chromium cobalt phosphide Cr13CoP6 (P3m1) / GGA-PBE / heat of formation: -0.34 eV/atom
tin monoxide (SnO) (Cmce) / DFT-LDA / conduction-band effective mass: 0.29 mₑ
Cd2HgZnS4 (P3m1), -1.6% biaxial strain in the (0001) plane / GGA-PBE / volume: 24.2 Å^3/atom
cadmium manganese zinc sulfide CdMnZnS3 (Imm2) / PBE+U / maximum atom-resolved spin moment: 4.470 Bohr magnetons
ordered AlP0.25As0.5Sb0.25 (Cm) / PET-OMAD-S (machine-learned potential) / lowest q = 0 optical phonon frequency ν_opt (minus sign if imaginary): 60.02 cm-1
ordered In0.25Ga0.75P (Cm) / HSE06@PBE / theoretical direct band gap: 1.853 eV
CO6Si2 (C2), +2% uniaxial strain along [010], other dimensions held / GGA-PBE / harmonic mean of the directional hole effective masses: 2.671 mₑ / strain energy: 1.805 meV per atom / uniaxial stress (tension positive): 3.297 GPa
CsPbClBr2 (P4/mmm), -3% uniaxial strain along [100] / GGA-PBE / unit-cell parameter c: 12.08 Å / ρ: 4.374 g/cm³ / average nearest-neighbour interatomic distance: 3.142 Å / shortest center-to-vertex distance in the Br coordination polyhedron: 2.850 Å / first-shell Br bond distance (max.): 3.041 Å / mean strain normal to the load axis: 0.433 %
γ-silicon nitride (Fd-3m) / GFN1-xTB (tight binding) / theoretical direct band gap: 4.548 eV; vs expt.: band gap 4.8 eV (cubic spinel, powder, soft X-ray absorption and emission spectroscopy)
strontium zirconium hafnium oxide Sr3ZrHf2O9 (P4/mmm), -1.5% biaxial strain in the (001) plane / PBE0@PBE / theoretical direct band gap: 6.414 eV
Ba2LiOsO6 (Fm-3m), +1.5% biaxial strain in the (111) plane / HSE / maximum atom-resolved spin moment: 0.674 Bohr magnetons
MnFePtNi9 intermetallic (P4mm), +2% biaxial strain in the (110) plane / GGA-PBE / volume: 11.9 Å^3/atom